First-principles data

Ge2Ni3Sr (No. 194), (10-10) slab, 3.5 Å film
functional: HSE06 hybrid DFT
density of states within about 0.2 eV of the Fermi energy: 0.642 states/eV per atom

O4PtSn (No. 65)
functional: MACE-MPA-0 (machine-learned potential)
remark: without LO-TO splitting
maximum zone-center phonon frequency (no LO-TO splitting): 695 cm^-1

NOZr3 (No. 148)
functional: HSE06 hybrid DFT
remark: doubtful: it includes the strain energy of another functional's geometry
E_f: -1.87 eV per atom

Bi4As3 (R-3m), Pb substituting for Bi (3-fold site), 1 in 16
functional: MACE-MPA-0 (machine-learned potential)
substitution energy E_sub: -0.12 eV

Ca5Se6Sr (No. 12), Cl_Se defect (site 1 of 2), 1 in 18
functional: HSE06 hybrid DFT
computed largest spacing between adjacent energy levels near the Fermi level: 3.029 eV
computed E_LUMO − E_HOMO: 0.000 eV

C3Mg2 (No. 12), B_C defect (5-fold site), 1 in 36
functional: DFT-LDA
computed largest spacing between adjacent energy levels near the Fermi level: 1.135 eV
computed E_LUMO − E_HOMO: 0.000 eV

AuIr2La3Mg3 (No. 189), (10-10) slab, 19.6 Å film
functional: r2SCAN+SOC
density of states within about 0.2 eV of the Fermi energy: 0.628 states/eV per atom

ThCr2Si2-type GdIr2Si2, (100) slab, 4.0 Å film
functional: PBEsol+SOC
remark: not the ground state
magnetic moment per atom: 1.44 μB/atom

Cd5Zn3Se2Te6 (R3m), neutral Se interstitial, 48-atom cell
functional: r2SCANh
computed largest spacing between adjacent energy levels near the Fermi level: 1.305 eV
computed E_LUMO − E_HOMO: 1.305 eV

Hg2OS (I-42d)
functional: GGA-PBEsol
elastic stiffness constant C44: 16.28 GPa
Poisson's ratio (Hill): 0.441
aggregate compressional wave velocity V_P: 3.158 km s⁻¹
S-wave velocity of the polycrystalline material: 1.028 km s⁻¹
Debye characteristic temperature from elastic data: 125.9 K

Au3Mg5 (No. 140), Zn_Au defect (next to 10 Mg), 16.7% Zn
functional: r2SCAN meta-GGA
lattice constant a: 10.60 Å
lattice parameter c: 5.364 Å
⟨d⟩ from the doped site to its 10 NNs: 2.939 Å
relative change in mean atomic volume: 0.528 %

As3Ir4La2Sb (No. 115), V_Ir⁰ defect (site 2 of 3), 30-atom cell
functional: HSE06 hybrid DFT
density of states within about 0.4 eV of the Fermi energy: 0.381 states/eV per atom

CdI2-type VBr2 (P-3m1), sheet, 2 layers
functional: HSE06+D3
remark: not the ground state
magnetic moment per atom: 1.00 μB/atom

AtCoO6Ra (No. 149), (11-20) slab, 5.2 Å film
functional: PET-MAD-S 1.6 (machine-learned potential)
surface energy: 0.77 J/m2

CaTi2O4 (Cmcm)
functional: r2SCAN meta-GGA
lattice constant a: 3.072 Å
lattice parameter b: 9.703 Å
lattice parameter c: 10.03 Å
lab value: a = 3.136, b = 9.727, c = 9.976 Å (diffraction, on the paper's own axes)

InTi8 (No. 139), (001) slab, 3.9 Å film
functional: r2SCAN meta-GGA
computed VBM–CBM gap: 0.00 eV